NbSe2 in P63mc, uniaxial [11-20] strain of -0.5%
functional: rev-vdW-DF2
density of states within about 0.4 eV of the Fermi energy: 0.742 states/eV per atom
strain energy: 0.236 meV atom⁻¹
stress along the uniaxial loading direction (positive for tension): -0.640 GPa

perovskite LaInO3, -1.2% equibiaxial strain in (001)
functional: r2SCAN
unit-cell edge length a: 5.886 Å
lattice parameter b: 8.159 Å
c: 5.804 Å
mass density: 7.190 g cm⁻³
average distance from each atom to its closest neighbor: 2.207 Å
minimum distance from La to its nearest neighbors: 2.380 Å
measured: LaInO3 (Pnma): a = 5.933, b = 8.22, c = 5.712 Å (powder XRD, on the paper's own axes)

Mn4Fe3Pd in Fmmm
functional: PBEsol
formation energy from the elements: 0.21 eV per atom

In7Te in Fm-3m, ε = +1.5% along [110], all other strain components zero
functional: r2SCAN
average distance from each atom to its closest neighbor: 3.400 Å
minimum distance from In to its nearest neighbors: 3.400 Å
d_max from In to its first coordination shell: 3.451 Å

BaCuSeF in P4/nmm
functional: WC
m_e*: 0.43 m₀

NbRuIr2 in P4/mmm
functional: vdW-DF3-opt2
density of states within about 0.2 eV of the Fermi energy: 0.681 states/eV per atom
mean Fermi speed: 5.249 10⁵ m/s

V5W2Cr in I4/mmm, at 6 GPa
functional: PBEsol+DMFT
largest persistent d-electron local moment in the paramagnet: 0.323 μ_B
largest instantaneous d-electron local moment: 2.003 μ_B
quasiparticle mass enhancement factor m*/m_b: 1.225

MnS2 in P63mc, up-down-up-down spin configuration
functional: rev-vdW-DF2
total magnetic moment per atom: 0.00 μB per atom